Simulation summary

| Crystal | Symmetry | Functional | Remark | Elastic tensor component C33 [GPa] | Elastic tensor component C44 [GPa] | Elastic tensor component C66 [GPa] | measured |
|---|---|---|---|---|---|---|---|
| L12 LiAl3 | - | r2SCAN+rVV10 | - | 148 | 46.1 | 46.1 | - |
| zircon-type LuPO4 | I41/amd | optB86b-vdW | - | 376 | 82.1 | 22.2 | C33 382 GPa (Brillouin scattering), C44 84.6 GPa (Brillouin scattering), C66 21.7 GPa (Brillouin scattering) |
| L12 CoPt3 | - | MS2 | - | 368 | 134 | 134 | C44 102 GPa (L12 ordered (Cu3Au type), single crystal, 300 K, inelastic neutron scattering) |
| NiSO4·H2O | C2/c | B3LYP | - | 89.5 | 33.5 | 37.0 | - |
| Ta4AlC3 MAX phase | - | LDA | - | 403 | 191 | 159 | - |
| alpha-CsPbCl3 | - | vdW-DF-cx | - | 57.8 | 5.3 | 5.3 | C44 5.04 GPa (by ultrasound) |
| hexagonal ReB2 | P63/mmc | revPBE+D3 | - | 1080 | 286 | 256 | C33 1023 GPa (hexagonal ReB2 type, 295 K, resonant ultrasound spectroscopy), C44 269 GPa (hexagonal ReB2 type, 295 K, resonant ultrasound spectroscopy), C66 241 GPa (hexagonal ReB2 type, 295 K, resonant ultrasound spectroscopy) |
| spinel CdCr2Se4 | Fd-3m | HSE06+D3 | D3 may have made this false | 106 | 39.6 | 39.6 | - |
| orthorhombic CrAs | - | r2SCANh | - | 146 | 98.8 | 56.6 | - |
| CaWO4 | I41/a | revPBE+D3 | - | 118 | 31.1 | 38.7 | C33 128 GPa (single crystal, 293 K), C44 34 GPa (single crystal, 293 K), C66 38.7 GPa (tetragonal, single crystal, 298 K) |
| diamond (C) | - | revTPSS | - | 1053 | 565 | 565 | C44 577.4 GPa (cubic, 298 K) |
| beta1-Ni3Si | - | AM05 | - | 355 | 154 | 154 | - |
| wolframite InTaO4 | P2/c | revTPSS | - | 289 | 71.4 | 72.0 | - |
| wulfenite (PbMoO4) | - | HSE06+D3 | D3 may have made this false | 97.7 | 28.9 | 41.4 | C33 91.7 GPa (experiment of Coquin 1971), C44 26.7 GPa (experiment of Coquin 1971), C66 35.4 GPa (experiment of Gabrielyan 1975) |
| AlB2-type TaB2 | P6/mmm | LDA | - | 498 | 239 | 251 | - |
| Mn2Al3Si3O11(OH)3 | P21/m | PBE0 | - | 278 | 64.2 | 92.2 | - |
| mullite-type Bi2Ga4O9 | - | GGA-PBEsol | - | 204 | 62.1 | 70.9 | - |
| β-Mg2Si | - | vdW-DF3-opt2 | - | 117 | 45.7 | 45.7 | C44 46 GPa |
| AlB2-type MgB2 | P6/mmm | PBE0 | - | 300 | 77.8 | 182 | - |
| stibnite-type Bi2S3 | - | optB88-vdW | - | 65.3 | 30.7 | 5.9 | - |
| CsMnBr3 | P63/mmc | rev-vdW-DF2 | - | 41.8 | 4.5 | 10.4 | C33 39.3 GPa (single crystal, 298 K, ultrasonic phase comparison), C44 2.9 GPa (single crystal, 298 K, ultrasonic phase comparison) |
| rhombohedral Sb | R-3m | RPBE | - | 20.7 | 19.4 | 28.3 | C33 42.7 GPa (single crystal, 293 K, ultrasonic), C44 39.3 GPa (single crystal, 295 K), C66 34.2 GPa (single crystal, ultrasonic pulse echo) |
| alpha-CsCl | Pm-3m | revPBE+D3 | - | 31.3 | 5.9 | 5.9 | C44 8.07 GPa (cubic, single crystal, 298 K) |
| titanite (CaTiSiO5) | C2/c | r2SCAN+D4 | - | 260 | 53.1 | 71.2 | - |